At the PET-OMat-S (machine-learned potential) level, Mo5RuRhAl [Pmm2, #25] shows an arithmetic mean of the Voigt and Reuss shear moduli of 101.2 GPa, a VRH-averaged elastic modulus E of 266.4 GPa, a ν (Hill average) of 0.316, a polycrystalline P-wave velocity of 6.208 km/s, a transverse wave speed cT in a polycrystalline solid of 3.220 km/s and a θD from the mean sound velocity of 434.0 K.
At the r²SCAN+D3(BJ) level, Hf2VC2 [R-3m, #166] shows a density of electronic states g(E) within roughly 0.2 eV on either side of the Fermi level of 0.632 states/eV per atom.
According to optB88-vdW, iron diboride (FeB2) [P6/mmm, #191] has a computed VBM–CBM gap of 0.00 eV.
According to DFT-LDA, CaB2SiO6 [R-3, #148] has a mean electronic dielectric constant ε∞ of 3.172, a long-wavelength index of refraction (isotropic average) of 1.781 and a birefringence (ne − no) of -0.097.
At the PBEsol0 level, rutile HfO2 [P42/mnm] shows a mean atomic volume of 12.3 Å³/atom. As measured, HfO2 (P21/c) has a volume of 11.53 Å³/atom (diffraction).
At the r²SCAN+rVV10 level, Hf2SnS3Se3 [P3m1] shows a mean atomic volume of 24.0 Å³/atom.
According to MACE-MPA-0 (machine-learned potential), MgGaAlO4 [Imma, #74] has a mean atomic volume of 10.2 Å³/atom.
According to r²SCAN, Zr4NiSn [I422, #97] (constrained to the Zr4NiGe lattice) has a phonon-limited basal-plane resistivity at 300 K of 123.9 micro-ohm cm, a phonon-limited resistivity along the c axis at 300 K of 77.07 micro-ohm cm, a λep of 0.683 and an electron MFP at 300 K of 1.939 nm.
At the GGA-PBEsol level, rock salt zinc monoxide (+1.5% (110) biaxial strain) shows a mean atomic volume of 9.9 Å³/atom. In the lab, unstrained ZnO (P63mc) shows a volume of 11.80 Å³/atom (diffraction).
At the r²SCAN level, Nb2FePtSn2 [I-42d] (-3% biaxial strain in the (100) plane) (remark: without LO-TO splitting) shows a highest-frequency Γ mode without LO–TO splitting of 290 1/cm.
According to SCAN, CsCu [Pm-3m, #221] has a mean atomic volume of 39.0 Å³/atom.
According to HSE, In7P2As3Sb2 [R3m] has a mean atomic volume of 29.4 Å³/atom.
According to r²SCAN, LuPdP [Amm2, #38] has a lattice constant a of 3.745 Å, a unit cell dimension b of 4.080 Å, a lattice parameter c of 7.071 Å, a mass per unit volume of 9.603 g/cm^3, a mean nearest-neighbor separation of 2.574 Å and a Pd–neighbour distance averaged over the 3 closest atoms of 2.356 Å.
At the r²SCAN level, ordered MgTe0.5Se0.5 [P4/mmm, #123] shows a mean atomic volume of 23.5 Å³/atom.
According to GGA-PBEsol, GaAl2BSb4 [Pm, #6] (remark: without LO-TO splitting) has a highest-frequency Γ mode without LO–TO splitting of 522 1/cm.
According to r²SCAN+D3(BJ), VSTe [P3m1, #156] has a density of electronic states g(E) within roughly 0.2 eV on either side of the Fermi level of 0.617 states/eV per atom, an electron spin polarization in an energy window around EF of 74.02 %, an arithmetic mean of the Voigt and Reuss shear moduli of 8.59 GPa, a VRH-averaged elastic modulus E of 23.50 GPa, a c11 of 60.57 GPa and a c12 of 49.96 GPa.
At the GGA-PBEsol level, Na2SiSO6 [R3, #146] shows a softest optical mode frequency at q = 0 (negative if unstable) of 205.9 1/cm, a mean electronic dielectric constant ε∞ of 3.008, a long-wavelength index of refraction (isotropic average) of 1.734 and a birefringence (ne − no) of -0.152.
At the GGA-PBEsol level, BaSrMgB2O6 [Cm, #8] shows a formation energy from the elements of -2.85 eV per atom.
At the GGA-PBEsol level, SrCdSn [P6_3mc, #186] shows a mean atomic volume of 28.0 Å³/atom.
At the DFT-LDA level, TiVGeSi3 [C2, #5] shows a density of electronic states g(E) within roughly 0.2 eV on either side of the Fermi level of 0.342 states/eV per atom.
At the BLYP+D4 level, Be2Zn2STe3 [Pmm2, #25] shows a static dielectric constant ε0 of 10.3.
According to r²SCAN, Pt4Al7Sn [P-43m, #215] has a transverse wave speed cT in a polycrystalline solid of 2.214 km/s and a θD from the mean sound velocity of 284.7 K.
According to BEEF-vdW, KMgRhCl6 [P312, #149] has a mean atomic volume of 27.4 Å³/atom.
At the r²SCAN-L level, MgNbCu4 [F-43m, #216] shows a mean atomic volume of 13.9 Å³/atom.